DFT results

cobalt(II,III) oxide (Fd-3m) by PBE+U (remark: not the ground state) => magnetization M 1.47 Bohr magnetons per atom
tungsten phosphide (P-6m2), uniaxial strain ∥ [11-20]: +1% by SevenNet-l3i5 (machine-learned potential) => E_strained − E_unstrained 0.666 meV atom⁻¹, uniaxial stress σ (positive in tension) 1.469 GPa
Na2Mn3NbO8 (R-3m) by DFT (PBEsol) (remark: not the ground state) => E_f -1.90 eV per atom
Ta2V3C5 (P-6m2) by SevenNet-l3i5 (machine-learned potential) => G_VRH 126.4 GPa, VRH Young's modulus 328.0 GPa, single-crystal elastic constant C11 431.0 GPa, single-crystal elastic constant C12 201.0 GPa, single-crystal elastic constant C13 123.3 GPa, single-crystal elastic constant C33 699.8 GPa
Cs2CaV4O12 (P4/mmm) by SevenNet-0 (machine-learned potential) => B0 44 GPa
RuCoSi4 (P4/mmm), at 12 GPa by DFT (PBEsol) => electronic density of states near the Fermi level (within about 0.2 eV) 0.373 states/eV per atom
ordered Zr0.5Ti0.5Si2 (F222), uniaxial strain ∥ [001]: +3% by PET-MAD-S 1.6 (machine-learned potential) => atomic volume 15.6 Å³ per atom
Li2FeTe2 (P-4m2) by DFT (PBE) (remark: not the ground state) => atomic volume 25.8 Å³ per atom
Li2SrCrO4 (P3_121) by PBE+U => largest local spin magnetic moment μ_spin 1.980 μB
Ti3Al5 (Pmmm), uniaxial strain ∥ [100]: -2% by SevenNet-l3i5 (machine-learned potential) => E_strained − E_unstrained 1.609 meV atom⁻¹, uniaxial stress σ (positive in tension) -1.564 GPa
Pb2BiNbO6 (Pmm2) by r2SCAN+rVV10 => lattice parameter a 3.925 Å, cell length b 7.928 Å, lattice constant c 5.323 Å, calculated density 8.143 g cm⁻³, average nearest-neighbor distance 2.080 Å
Sc2TaNbO8 (P2) by DFT (PBE) (remark: doubtful) => hole conductivity effective mass (directional harmonic mean) 2.635 m0
WAs (I41md) by SevenNet-0 (machine-learned potential) => atomic volume 16.6 Å³ per atom
TaNb4CN4 (Amm2), 12 GPa by DFT (PBE) => electronic density of states near the Fermi level (within about 0.2 eV) 0.316 states/eV per atom
ThPb3 (Pm-3m) by AM05+SOC (remark: doubtful) => electronic density of states near the Fermi level (within about 0.2 eV) 0.867 states/eV per atom, average Fermi velocity 3.837 10⁵ m/s
CuZrN2 (R-3m) by DFT (PBE) => atomic volume 11.2 Å³ per atom
nickel antimonate (P-31m), keeping the NiAs2O6 lattice by HSE03 => magnetization M 0.22 Bohr magnetons per atom
ZrGeSi2O8 (C2) by PW91 => atomic volume 16.0 Å³ per atom
NaScHf2O6 (I-42m) by DFT (PBE) (remark: doubtful) => average electron effective mass 4.45 m0
In3Al2P2Sb3 (Imm2) by r2SCAN0 => computed Eg 1.67 eV
ordered Zr0.5Ti0.5Te2, freestanding sheet, strained -1.5% along both in-plane axes by DFT (PBEsol) => average nearest-neighbor distance 2.777 Å, thickness between the outermost atoms 3.672 Å, shortest Te–neighbor distance in the first coordination shell 2.759 Å, maximum first-shell bond length around tellurium 2.850 Å
Cr4OF11 (C2) by PBE+U => atomic volume 12.5 Å³ per atom
ordered Mg0.75Zn0.25O (Cmmm) by PW91 (remark: doubtful: it includes the strain energy of another functional's geometry) => E_f -2.46 eV per atom
ThOS (P4/nmm) by SevenNet-l3i5 (machine-learned potential) => atomic volume 17.9 Å³ per atom; vs observed: volume = 17.66 Å³/atom (diffraction)